Simulation summary

WMo [P21/m] by DFT (r2SCAN) => theoretical band gap E_g 0.0 eV
WGeSi [I4mm, tetragonal], (001)-plane biaxial strain: -0.75% by LAK => volume 14 A^3/atom
TlBi [Pm-3m] by revTPSS => volume 30 A^3/atom
OsSb2 [Pnnm] by DFT-PBE => lowest zone-center optical phonon frequency (negative if imaginary) 91.62 1/cm
Pb5S2Se3 [R-3m] by DFT-PBEsol (remark: doubtful) => CBM effective mass 0.12 m₀
MgSb [Pbca, orthorhombic] by DFT (LDA) => volume 27 A^3/atom
Ni₃Ag₃Sn₂ [Pm, monoclinic] by PET-OMat-S (machine-learned potential) => lowest zone-center optical phonon frequency (negative if imaginary) 51.01 1/cm
GeSi₂O₆ [C2, monoclinic], ε_[100] = -3%, uniaxial by PET-MAD-S 1.6 (machine-learned potential) => strain energy per atom 2.385 meV atom⁻¹, tension-positive uniaxial stress -1.968 GPa
Cs₂HgF₄ [I4/mmm, tetragonal], (001)-plane biaxial strain: -3% by DFT (LDA) (remark: without LO-TO splitting) => ω_max(Γ) 454 1/cm
cesium manganese iodide [P6₃/mmc, hexagonal], (0001)-plane biaxial strain: +2% by DFT (r2SCAN) => magnetic moment 0.0 Bohr magnetons per atom
GeS2 [P42/nmc], -1.5% biaxial strain in the (001) plane by DFT (LDA) => theoretical smallest valence-to-conduction band gap at the same k-point 1.188 eV
KMnF3 [P4/mmm] by DFT (r2SCAN) => maximum spin magnetic moment on a single atom 4.602 μB [lab value: KMnF3 (Pnma): ordered moment 4.8 μB (for Mn, 10 K, neutron powder diffraction)]
cubic lanthanum cobaltite [Pm-3m, cubic] by AM05 => density of states within about 0.2 eV of the Fermi energy 0.861 states/eV per atom, spin polarization around the Fermi energy -80.20 %
TlAg₃Se₂ [C2/m, monoclinic], (001)-plane biaxial strain: -0.8% by DFT-PBE (remark: doubtful) => hole eff. mass (directional harmonic avg.) 0.299 m₀
Sn2Ge3SiN8 [Cm] by PW91 => hole eff. mass (directional harmonic avg.) 0.846 m₀
AlW₂ [Fmmm, orthorhombic] by revPBE => density of states within about 0.2 eV of the Fermi energy 0.530 states/eV per atom, Fermi-surface average of v_F 5.623 10⁵ m/s